Calculated properties

Formula & Symmetry & System & Method & Remark & Result & experimental value \\
\hline
Zn$_4$O$_3$S & I$\bar{4}$2m & ε_[110] = -1.6%, uniaxial & HSE & - & unit cell dimension a 4.774 Å; unit-cell edge length c 9.558 Å; density 5.208 g/cm3; ⟨d$_{NN}$⟩ 2.033 Å; min. O–1NN distance 1.992 Å; longest O bond length in the first coordination shell 2.019 Å & - \\
SrMg2Ir4Si4 & I-42m & at 2.5 GPa & r²SCAN & - & unit cell dimension a 6.947 Å; unit-cell edge length c 8.033 Å; density 8.716 g/cm3; ⟨d$_{NN}$⟩ 2.448 Å; min. Mg–1NN distance 2.810 Å; longest Mg bond length in the first coordination shell 2.919 Å & - \\
Al$_3$MoTi$_2$ & Cmmm & - & r²SCAN & - & unit cell dimension a 4.063 Å; unit cell dimension b 10.94 Å; unit-cell edge length c 4.212 Å; density 4.837 g/cm3; ⟨d$_{NN}$⟩ 2.701 Å & - \\
TiCoScSi$_2$ & C2/m & under biaxial strain of +3% in the (100) plane & r²SCAN & - & unit cell dimension a 9.470 Å; unit cell dimension b 4.005 Å; unit-cell edge length c 9.463 Å; density 4.483 g/cm3; ⟨d$_{NN}$⟩ 2.450 Å; min. Co–1NN distance 2.253 Å & - \\
OsCsBr$_6$ & R$\bar{3}$m & external pressure of 1 GPa & HSE & - & unit cell dimension a 7.139 Å; unit-cell edge length c 19.29 Å; density 4.696 g/cm3; ⟨d$_{NN}$⟩ 2.644 Å; min. Cs–1NN distance 3.999 Å; longest Cs bond length in the first coordination shell 3.999 Å & - \\
Ca2BiInS5 & Cmc21 & at 4 GPa & HSE & - & unit cell dimension a 3.895 Å; unit cell dimension b 16.94 Å; unit-cell edge length c 11.98 Å; density 4.742 g/cm3; ⟨d$_{NN}$⟩ 2.602 Å; min. S–1NN distance 2.371 Å & - \\
Sn2PSe2 & R-3m & - & r²SCAN+D3(BJ) & - & unit cell dimension a 3.868 Å; unit-cell edge length c 28.11 Å; density 5.833 g/cm3; ⟨d$_{NN}$⟩ 2.722 Å; min. Sn–1NN distance 2.714 Å; longest Sn bond length in the first coordination shell 2.757 Å & - \\
VNb2MoSi4 & Pmmm & at 12 GPa & r²SCAN & - & unit cell dimension a 3.335 Å; unit cell dimension b 4.395 Å; unit-cell edge length c 7.511 Å; density 6.713 g/cm3; ⟨d$_{NN}$⟩ 2.482 Å; mean Mo-site bond distance (CN = 12) 2.685 Å & - \\
C$_{24}$H$_{12}$Cl$_4$N$_4$O$_2$S$_8$ & P$\bar{1}$ & - & r²SCAN+D3(BJ) & - & unit cell dimension a 3.683 Å; unit cell dimension b 12.09 Å; unit-cell edge length c 15.66 Å; density 1.909 g/cm3; ⟨d$_{NN}$⟩ 1.305 Å; min. S–1NN distance 1.715 Å & a = 3.757, b = 12.243, c = 15.804 Å (293.1 K, X-ray diffraction, on the paper's own axes) \\
MoCrO$_6$ & P4/mmm & external pressure of 5 GPa & r²SCAN & - & unit cell dimension a 3.689 Å; unit-cell edge length c 7.318 Å; density 4.069 g/cm3; ⟨d$_{NN}$⟩ 1.819 Å; min. Mo–1NN distance 1.844 Å; longest Mo bond length in the first coordination shell 1.881 Å & - \\
Cu$_2$AgMn & R$\bar{3}$m & external pressure of 10 GPa & r²SCAN & - & unit cell dimension a 4.182 Å; unit-cell edge length c 10.28 Å; density 9.277 g/cm3; ⟨d$_{NN}$⟩ 2.561 Å; min. Mn–1NN distance 2.560 Å; longest Mn bond length in the first coordination shell 2.576 Å & - \\
bcc V & - & under biaxial strain of -2% in the (111) plane & r²SCAN & - & unit cell dimension a 2.975 Å; density 6.438 g/cm3; ⟨d$_{NN}$⟩ 2.547 Å; min. V–1NN distance 2.547 Å; longest V bond length in the first coordination shell 2.663 Å; ε$_⊥$ (normal to the (111) plane) 3.053 % & unstrained V (bc cubic, Im-3m): density 6 g/cm³ (293 K); unstrained V (bcc, Im-3m): a = 3.023 Å (298 K, X-ray diffraction) \\
Al$_2$SrP$_2$ & P6$_3$/mmc & - & r²SCAN & - & unit cell dimension a 3.900 Å; unit-cell edge length c 17.29 Å; density 2.969 g/cm3; ⟨d$_{NN}$⟩ 2.570 Å & - \\
Hf$_3$S$_5$Te & P3m1 & - & r²SCAN+D3(BJ) & - & unit cell dimension a 3.667 Å; unit-cell edge length c 18.14 Å; density 6.472 g/cm3; ⟨d$_{NN}$⟩ 2.572 Å; min. Hf–1NN distance 2.505 Å; longest Hf bond length in the first coordination shell 2.549 Å & - \\
InGeO$_3$ & P$\bar{3}$1m & - & r²SCAN & - & unit cell dimension a 5.327 Å; unit-cell edge length c 5.962 Å; density 5.336 g/cm3; ⟨d$_{NN}$⟩ 1.866 Å & - \\
Sn$_4$Ge$_{10}$SiC & P1 & under biaxial strain of -0.75% in the (001) plane & r²SCAN & - & unit cell dimension a 6.940 Å; unit cell dimension b 8.088 Å; unit-cell edge length c 8.173 Å; density 5.473 g/cm3; ⟨d$_{NN}$⟩ 2.349 Å; min. C–1NN distance 2.040 Å & - \\
C$_4$N$_5$Se$_3$ & P$\bar{1}$ & under biaxial strain of +1% in the (001) plane & r²SCAN+D3(BJ) & - & unit cell dimension a 4.317 Å; unit cell dimension b 8.667 Å; unit-cell edge length c 10.08 Å; density 3.322 g/cm3; ⟨d$_{NN}$⟩ 1.476 Å; min. C–1NN distance 1.317 Å & - \\
Zn4Si3GeO12 & P-1 & at 5 GPa & HSE & - & unit cell dimension a 4.829 Å; unit cell dimension b 4.929 Å; unit-cell edge length c 7.021 Å; density 6.065 g/cm3; ⟨d$_{NN}$⟩ 1.825 Å; min. O–1NN distance 1.752 Å & - \\
Ag$_4$Au$_5$Sb & P3m1 & - & r²SCAN & - & unit cell dimension a 4.544 Å; unit-cell edge length c 11.47 Å; density 12.45 g/cm3; ⟨d$_{NN}$⟩ 2.753 Å; min. Sb–1NN distance 2.805 Å; longest Sb bond length in the first coordination shell 3.296 Å & - \\
Ga$_3$Se$_2$S & P3m1 & external pressure of 2 GPa & HSE06+D3 & - & unit cell dimension a 3.662 Å; unit-cell edge length c 23.14 Å; density 4.934 g/cm3; ⟨d$_{NN}$⟩ 2.397 Å; min. S–1NN distance 2.344 Å; longest S bond length in the first coordination shell 2.345 Å & - \\
stannite SnZnAg$_2$S$_4$ & - & external pressure of 1.5 GPa & HSE & - & unit cell dimension a 5.460 Å; unit-cell edge length c 12.14 Å; density 4.844 g/cm3; ⟨d$_{NN}$⟩ 2.405 Å; min. Sn–1NN distance 2.403 Å; longest Sn bond length in the first coordination shell 2.403 Å & SnZnAg2S4 (pirquitasite, I-4) at ambient pressure: density 4.822 g/cm³ (X-ray density, natural mineral); SnZnAg2S4 (pirquitasite, stannite type, I-42m) at ambient pressure: a = 5.786, c = 10.829 Å \\
GaMn$_2$Nb & Fm$\bar{3}$m & ISPIN = 1 & GGA-PBEsol & - & unit cell dimension a 5.897 Å; density 8.828 g/cm3; ⟨d$_{NN}$⟩ 2.553 Å & - \\
Sn$_2$BaO$_3$ & C2/c & external pressure of 1 GPa & HSE & - & unit cell dimension a 5.663 Å; unit cell dimension b 10.78 Å; unit-cell edge length c 8.072 Å; density 5.702 g/cm3; ⟨d$_{NN}$⟩ 2.154 Å; min. Sn–1NN distance 2.045 Å & - \\
CaCo5 & P6/mmm & - & GGA-PBEsol & - & unit cell dimension a 4.863 Å; unit-cell edge length c 3.887 Å; density 6.982 g/cm3; ⟨d$_{NN}$⟩ 2.466 Å; min. Ca–1NN distance 2.808 Å; longest Ca bond length in the first coordination shell 3.113 Å & - \\
Ag2Zn5Al & Pbam & +1% biaxial strain in the (010) plane & r²SCAN & - & unit cell dimension a 5.712 Å; unit cell dimension b 10.78 Å; unit-cell edge length c 3.971 Å; density 7.735 g/cm3; ⟨d$_{NN}$⟩ 2.690 Å; min. Zn–1NN distance 2.687 Å & - \\
Sc2Bi2Sb2Te9 & Cm & at 1 GPa & r²SCAN+D3(BJ) & - & unit cell dimension a 20.66 Å; unit cell dimension b 4.210 Å; unit-cell edge length c 14.24 Å; density 6.602 g/cm3; ⟨d$_{NN}$⟩ 2.931 Å; min. Sc–1NN distance 2.904 Å & - \\
NiCo$_2$Si$_2$ & P3m1 & - & GGA-PBEsol & - & unit cell dimension a 3.557 Å; unit-cell edge length c 11.24 Å; density 6.274 g/cm3; ⟨d$_{NN}$⟩ 2.281 Å & - \\
NiPt$_2$Fe$_3$Mn$_2$ & Pmm2 & external pressure of 6 GPa & r²SCAN & not the ground state & unit cell dimension a 3.487 Å; unit cell dimension b 5.475 Å; unit-cell edge length c 5.491 Å; density 11.50 g/cm3; ⟨d$_{NN}$⟩ 2.590 Å; min. Fe–1NN distance 2.579 Å & - \\
BiKSTe & R3m & - & GGA-PBEsol & - & unit cell dimension a 4.290 Å; unit-cell edge length c 23.38 Å; density 5.452 g/cm3; ⟨d$_{NN}$⟩ 3.002 Å & - \\
BaSe$_2$Mo$_2$O$_{11}$ & Cmc2$_1$ & - & GGA-PBEsol & - & unit cell dimension a 15.90 Å; unit cell dimension b 7.909 Å; unit-cell edge length c 7.796 Å; density 4.494 g/cm3; ⟨d$_{NN}$⟩ 1.797 Å; min. Mo–1NN distance 1.720 Å & a = 15.883, b = 7.887, c = 7.78 Å (single crystal, single-crystal diffraction, on the paper's own axes) \\
PtLi$_3$NaO$_4$ & Cm & Cm chemical order, 58% hetero-pairs & r²SCAN & - & unit cell dimension a 10.06 Å; unit cell dimension b 3.766 Å; unit-cell edge length c 6.970 Å; density 4.936 g/cm3; ⟨d$_{NN}$⟩ 1.959 Å & - \\
Ba$_4$AsSe$_3$ & Pm$\bar{3}$m & - & r²SCAN & - & unit cell dimension a 6.653 Å; density 4.856 g/cm3; ⟨d$_{NN}$⟩ 3.327 Å & - \\